scandium(III) telluride in No. 71, (010) slab, 17.3-Å-thick slab / HSE / electron affinity χ 4.28 eV
InCdSbSe in No. 160, (11-20) slab, 9.0-Å-thick slab / HSEsol / electron affinity χ 3.83 eV
Al2InNP2 in No. 44, (100) slab, 5.6-Å-thick slab / r²SCAN / electron affinity χ 4.29 eV
MgBa2H6 in No. 225, (111) slab, 18.4-Å-thick slab / r²SCAN / electron affinity χ 0.81 eV
GdNaSe2 in No. 166, (11-20) slab, 6.2-Å-thick slab / HSE / electron affinity χ 2.86 eV
half-Heusler PdZrGe in No. 216, (110) slab, 4.3-Å-thick slab / GGA-PBEsol / electron affinity χ 3.85 eV
TlSe-type In0.5Ga0.5Te, (100) slab, 8.3-Å-thick slab / r²SCAN / electron affinity χ 4.76 eV
TlGeI3 in Pnma, (010) surface, 6.5 Å film / HSE / electron affinity χ 3.59 eV
Bi4In2Ba3, (010)-oriented slab, roughly 7 angstroms thick, using the ordered phase's crystallographic axes / rMS-RPBEl / electron affinity χ 2.91 eV
ZnCd2SeTe2 in No. 36, (100) slab, 6.6-Å-thick slab / r²SCAN / electron affinity χ 3.66 eV
ordered Cd0.5Zn0.5S0.75Se0.25 in No. 160, (11-20) slab, 10.0-Å-thick slab / r2SCAN+D4 / electron affinity χ 3.95 eV
Zn5S4Te in I-4, (100) surface, 13.0 Å film / HISS / electron affinity χ 3.59 eV
ordered Ga0.8Al0.2P0.6Sb0.4 in No. 8, (010) slab, 8.1-Å-thick slab / GGA-PBEsol / electron affinity χ 4.16 eV
ScNaK2F6, (100)-oriented slab, thickness ~12 Å, H replacing the outermost F atoms / HISS / electron affinity χ 1.15 eV
zinc oxide in No. 160, (11-20) slab, 6.4-Å-thick slab / HSE / electron affinity χ 3.88 eV; vs expt.: ZnO (P63mc): electron affinity 4.38 eV ((11-20) face)
LaNaSe2 in No. 166, (10-10) slab, 12.5-Å-thick slab / LDA / electron affinity χ 3.20 eV